In experiments on MnFe2O4 (Fd-3m), the volume is 10.96 Å³/atom (diffraction). At the r2SCAN+U level, manganese ferrite [I$\bar{4}$2d] shows a volume of 12.9 Å3/atom.
Measurements on Ni2P2O7 (P21/c) find a volume of 10.42 Å³/atom (diffraction). According to r2SCAN, nickel pyrophosphate [C2/m] has a volume of 10.4 Å3/atom.